Computed values

DFT (PBEsol) gives YLi₄Ag [No. 216] an isotropic shear modulus μ (Hill approximation) of 8.82 GPa, an E_VRH of 24.24 GPa, an elastic tensor component C11 of 43.56 GPa, an elastic tensor component C12 of 26.72 GPa, an elastic tensor component C44 of 9.09 GPa and a Hill-averaged Poisson ratio of 0.375.
PET-MAD-S 1.6 (machine-learned potential) predicts that Sc6In4GaSn [I4/mmm] has an isotropic shear modulus μ (Hill approximation) of 36.74 GPa, an E_VRH of 91.62 GPa, a maximum zone-centre phonon frequency ω_max of the modelled cell of 241.7 cm-1, an alloy formation enthalpy from the P4/mmm parent compounds Sc₃In₂Ga and Sc₃In₂Sn of -0.550 meV atom⁻¹, a Hill-averaged Poisson ratio of 0.247 and a longitudinal sound velocity vl (polycrystalline) of 4.314 km s⁻¹.
DFT (PBEsol) gives Ag2ZnSiS2TeSe [Cm] an isotropic shear modulus μ (Hill approximation) of 18.43 GPa, an E_VRH of 50.09 GPa, a maximum zone-centre phonon frequency ω_max of the modelled cell of 442.9 cm-1, an alloy formation enthalpy from the Fmm2 parent compounds Ag₂ZnSiS₂Te₂ and Ag₂ZnSiS₂Se₂ of -2.090 meV atom⁻¹, a Hill-averaged Poisson ratio of 0.359 and a longitudinal sound velocity vl (polycrystalline) of 3.996 km s⁻¹.
DFT-LDA predicts that YScP2 [P4/mmm] has an isotropic shear modulus μ (Hill approximation) of 65.89 GPa, an E_VRH of 162.3 GPa, a maximum zone-centre phonon frequency ω_max of the modelled cell of 346.9 cm-1, an alloy formation enthalpy from the Fm3̄m parent compounds ScP and YP of 53.97 meV atom⁻¹, a Hill-averaged Poisson ratio of 0.232 and a longitudinal sound velocity vl (polycrystalline) of 6.762 km s⁻¹.
MACE-MPA-0 (machine-learned potential) predicts that ScBiS₂ [No. 15] has an isotropic shear modulus μ (Hill approximation) of 15.60 GPa, an E_VRH of 42.90 GPa, a Hill-averaged Poisson ratio of 0.375, a longitudinal sound velocity vl (polycrystalline) of 3.858 km s⁻¹, a transverse wave speed cT in a polycrystalline solid of 1.727 km s⁻¹ and a ΘD (elastic) of 197.7 K.
PET-OMat-S (machine-learned potential) gives Mg₂Sc₆FeCo₃ [No. 107] an isotropic shear modulus μ (Hill approximation) of 38.08 GPa, an E_VRH of 96.81 GPa, a maximum zone-centre phonon frequency ω_max of the modelled cell of 292.8 cm-1, an alloy formation enthalpy from the P4/mmm parent compounds MgSc₃Co₂ and MgSc₃Fe₂ of -6.505 meV atom⁻¹, a Hill-averaged Poisson ratio of 0.271 and a longitudinal sound velocity vl (polycrystalline) of 5.361 km s⁻¹.
PET-OMat-S (machine-learned potential) gives VSi₂C₃ [No. 156] an isotropic shear modulus μ (Hill approximation) of 103.4 GPa, an E_VRH of 264.0 GPa, an elastic tensor component C11 of 385.0 GPa, an elastic tensor component C12 of 106.4 GPa, an elastic tensor component C13 of 96.57 GPa and an elastic tensor component C33 of 406.8 GPa.
PET-OMAD-S (machine-learned potential) predicts that ScInAl2N4 [R-3m] has an isotropic shear modulus μ (Hill approximation) of 140.4 GPa, an E_VRH of 345.7 GPa, an elastic tensor component C11 of 432.5 GPa, an elastic tensor component C12 of 143.5 GPa, an elastic tensor component C13 of 77.74 GPa and an elastic tensor component C33 of 464.6 GPa.
SevenNet-l3i5 (machine-learned potential) predicts that Y₆C₃SeS₂ [No. 12] has an isotropic shear modulus μ (Hill approximation) of 63.63 GPa, an E_VRH of 158.6 GPa, a maximum zone-centre phonon frequency ω_max of the modelled cell of 422.3 cm-1, an alloy formation enthalpy from the R3̄m parent compounds Y₂CS and Y₂CSe of 6.759 meV atom⁻¹, a Hill-averaged Poisson ratio of 0.246 and a longitudinal sound velocity vl (polycrystalline) of 6.098 km s⁻¹.
MACE-MPA-0 (machine-learned potential) gives Sc4TiC4 [I4/m] an isotropic shear modulus μ (Hill approximation) of 83.49 GPa, an E_VRH of 206.7 GPa, an elastic tensor component C11 of 239.5 GPa, an elastic tensor component C12 of 62.02 GPa, an elastic tensor component C13 of 76.30 GPa and an elastic tensor component C33 of 280.0 GPa.
PET-OMAD-S (machine-learned potential) predicts that NaGaGeSe₃S [No. 1] has an isotropic shear modulus μ (Hill approximation) of 10.76 GPa, an E_VRH of 27.70 GPa, a maximum zone-centre phonon frequency ω_max of the modelled cell of 366.7 cm-1, an alloy formation enthalpy from the I4̄ parent compounds NaGaGeS₄ and NaGaGeSe₄ of -0.553 meV atom⁻¹, a Hill-averaged Poisson ratio of 0.287 and a longitudinal sound velocity vl (polycrystalline) of 3.045 km s⁻¹.
EAM (force field) predicts that Au2Ag5 [C2/m] has an isotropic shear modulus μ (Hill approximation) of 33.15 GPa, an E_VRH of 90.47 GPa, a Hill-averaged Poisson ratio of 0.365, a longitudinal sound velocity vl (polycrystalline) of 3.443 km s⁻¹, a transverse wave speed cT in a polycrystalline solid of 1.589 km s⁻¹ and a ΘD (elastic) of 207.8 K.
PET-OMat-S (machine-learned potential) gives Cu₅Ge [No. 12] an isotropic shear modulus μ (Hill approximation) of 34.49 GPa, an E_VRH of 94.38 GPa, a Hill-averaged Poisson ratio of 0.368, a longitudinal sound velocity vl (polycrystalline) of 4.363 km s⁻¹, a transverse wave speed cT in a polycrystalline solid of 1.994 km s⁻¹ and a ΘD (elastic) of 288.7 K.
PET-MAD-S 1.6 (machine-learned potential) gives MoZr₃Nb₂N₆ [No. 187] an isotropic shear modulus μ (Hill approximation) of 164.1 GPa, an E_VRH of 403.0 GPa, an elastic tensor component C11 of 471.1 GPa, an elastic tensor component C12 of 156.3 GPa, an elastic tensor component C13 of 110.4 GPa and an elastic tensor component C33 of 527.1 GPa.
Stillinger-Weber (force field) predicts that CdHg₃Zn₂Te₆ [No. 156] has an isotropic shear modulus μ (Hill approximation) of 17.13 GPa, an E_VRH of 45.77 GPa, an elastic tensor component C11 of 74.85 GPa, an elastic tensor component C12 of 36.84 GPa, an elastic tensor component C13 of 31.71 GPa and an elastic tensor component C33 of 69.26 GPa.
PET-MAD-S 1.6 (machine-learned potential) predicts that Cs₂RbK₃At₆ [No. 8] has an isotropic shear modulus μ (Hill approximation) of 2.78 GPa, an E_VRH of 7.50 GPa, a maximum zone-centre phonon frequency ω_max of the modelled cell of 109.6 cm-1, an alloy formation enthalpy from the P3̄m1 parent compounds CsK₂At₃ and CsRb₂At₃ of 1.063 meV atom⁻¹, a Hill-averaged Poisson ratio of 0.347 and a longitudinal sound velocity vl (polycrystalline) of 1.661 km s⁻¹.
DFT (PBEsol) gives In₂Ga₂P₃Sb [No. 35] an isotropic shear modulus μ (Hill approximation) of 33.80 GPa, an E_VRH of 86.35 GPa, a Hill-averaged Poisson ratio of 0.277, an empirically estimated Vickers hardness of 5.104 GPa, a longitudinal sound velocity vl (polycrystalline) of 4.727 km s⁻¹ and a transverse wave speed cT in a polycrystalline solid of 2.624 km s⁻¹.
DFT (PBEsol) gives delafossite silver indium oxide (remark: doubtful: it relaxed to a cell whose proportions differ from the given one's by over 8%) an isotropic shear modulus μ (Hill approximation) of 31.53 GPa, an E_VRH of 87.21 GPa, a maximum zone-centre phonon frequency ω_max of the modelled cell of 600.8 cm-1 and a Hill-averaged Poisson ratio of 0.383.
DFT (PBEsol) gives CaCdF₄ [No. 59] (2 + 2 superlattice) an isotropic shear modulus μ (Hill approximation) of 35.95 GPa, an E_VRH of 95.93 GPa, a Hill-averaged Poisson ratio of 0.334, a longitudinal sound velocity vl (polycrystalline) of 5.482 km s⁻¹, a transverse wave speed cT in a polycrystalline solid of 2.735 km s⁻¹ and a ΘD (elastic) of 386.9 K.
PET-OMAD-S (machine-learned potential) predicts that Mg₂BeHgZn₂Te₄S₂ [No. 1] has an isotropic shear modulus μ (Hill approximation) of 19.90 GPa, an E_VRH of 52.64 GPa, a maximum zone-centre phonon frequency ω_max of the modelled cell of 514.1 cm-1, an alloy formation enthalpy from the C2 parent compounds Mg₂BeHgZn₂Te₆ and Mg₂BeHgZn₂S₆ of 10.35 meV atom⁻¹, a Hill-averaged Poisson ratio of 0.322 and a longitudinal sound velocity vl (polycrystalline) of 3.850 km s⁻¹.
PET-MAD-S 1.6 (machine-learned potential) predicts that ordered Ir₃Si₀.₅Ge₀.₅ [No. 121] has an isotropic shear modulus μ (Hill approximation) of 87.21 GPa, an E_VRH of 235.5 GPa, a maximum zone-centre phonon frequency ω_max of the modelled cell of 384.3 cm-1, an alloy formation enthalpy from the I4/mcm parent compounds Ir₃Si and Ir₃Ge of 3.838 meV atom⁻¹, a Hill-averaged Poisson ratio of 0.350 and a longitudinal sound velocity vl (polycrystalline) of 4.507 km s⁻¹.
MACE-MPA-0 (machine-learned potential) gives La₃C [No. 166] an isotropic shear modulus μ (Hill approximation) of 9.94 GPa, an E_VRH of 26.79 GPa, an elastic tensor component C11 of 64.20 GPa, an elastic tensor component C12 of 26.83 GPa, an elastic tensor component C13 of 18.74 GPa and an elastic tensor component C33 of 30.44 GPa.
PET-OMat-S (machine-learned potential) predicts that Ag4Cd2Si2Se7S [Pm] has an isotropic shear modulus μ (Hill approximation) of 14.71 GPa, an E_VRH of 39.91 GPa, a maximum zone-centre phonon frequency ω_max of the modelled cell of 450.7 cm-1, an alloy formation enthalpy from the Pmn21 parent compounds Ag₂CdSiS₄ and Ag₂CdSiSe₄ of -0.873 meV atom⁻¹, a Hill-averaged Poisson ratio of 0.356 and a longitudinal sound velocity vl (polycrystalline) of 3.569 km s⁻¹.
In experiments on LiLa2RuO6 (P21/c), the ordered moment is 2.2 μB (powder, for Ru, neutron diffraction). DFT (PBEsol) predicts that LiLa2RuO6 [C2/m] (remark: not the ground state) has an isotropic shear modulus μ (Hill approximation) of 44.01 GPa, an E_VRH of 117.2 GPa, a highest spin moment of any atom of 1.603 Bohr magnetons, a Hill-averaged Poisson ratio of 0.332, a longitudinal sound velocity vl (polycrystalline) of 5.085 km s⁻¹ and a transverse wave speed cT in a polycrystalline solid of 2.551 km s⁻¹.